- ErAlSi2 (P-3m1): DFT-PBEsol atomic volume 19 Å³ per atom
- TiZr7 (Immm): DFT-PBEsol atomic volume 22 Å³ per atom
- orthorhombic lanthanum indate, (001) biaxial strain, ε = +1.2%: PET-OMAD-S (machine-learned potential) atomic volume 14 Å³ per atom [experiment: unstrained LaInO3 (Pnma): volume 13.97 Å³/atom (295 K, diffraction)]
- ordered Hf0.5Ti0.5Se2 (C2): r²SCAN+D3(BJ) atomic volume 24 Å³ per atom
- Cs2CaSnO4 (P-1), P-1 order: SevenNet-l3i5 (machine-learned potential) atomic volume 18 Å³ per atom
- Sr3Al3Si2SbO14 (P321), (0001) biaxial strain, ε = +1.5%: DFT-r2SCAN atomic volume 13 Å³ per atom
- TaPt6Ge (P4/mmm): DFT-HSE06 atomic volume 15 Å³ per atom
- KTlCdSnS4 (I222): DFT-r2SCAN atomic volume 26 Å³ per atom
- NaTiSe4 (P21/c), (010) biaxial strain, ε = +3%: DFT (LDA) atomic volume 24 Å³ per atom [experiment: unstrained NaTiSe4 (P21/c): volume 23.86 Å³/atom (diffraction)]
- Ce2O2Cl5 (Cmmm), (010) biaxial strain, ε = -1.5%: DFT-PBEsol atomic volume 26 Å³ per atom
- ordered MgS0.5Se0.5 (Fmmm): DFT-PBEsol atomic volume 19 Å³ per atom
- Co2WAl2 (I4/mmm): PET-OMat-S (machine-learned potential) atomic volume 14 Å³ per atom
- C36H30N4 (P-1), under 2 GPa pressure: PBEsol+D3(BJ) atomic volume 8 Å³ per atom [experiment: C36H30N4 (P-1) at ambient pressure: volume 10.29 Å³/atom (296 K, diffraction)]
- HfNbF6 (P4/mmm), P4/mmm order with 67% unlike pairs: DFT-r2SCAN atomic volume 18 Å³ per atom
- copper peroxide (CuO2) (R-3m): DFT (LDA) atomic volume 9 Å³ per atom [experiment: CuO2 (Fmmm): volume 18.93 Å³/atom (diffraction)]
- SnSSe (Pbcm): PBEsol+D3(BJ) atomic volume 27 Å³ per atom
- Lu6IrTeSe (P-62c): DFT-PBEsol atomic volume 23 Å³ per atom
- ordered Hg0.6Zn0.4S (R3m): DFT-r2SCAN atomic volume 23 Å³ per atom
- Co3Ga (Pm-3m): OFR2 atomic volume 11 Å³ per atom
- PtNiCu2Al6 (P3m1): DFT-r2SCAN atomic volume 15 Å³ per atom
- ordered Sn0.5Ge0.5Se0.125S0.125Te0.75 (P-1): PET-MAD-S 1.6 (machine-learned potential) atomic volume 28 Å³ per atom
- NbCo4Ge5 (P4/mmm): PET-OMat-S (machine-learned potential) atomic volume 13 Å³ per atom
- BaIrRhO6 (P312), under 4 GPa pressure: DFT-PBEsol atomic volume 14 Å³ per atom
- CsScS2 (P63/mmc): DFT-r2SCAN atomic volume 26 Å³ per atom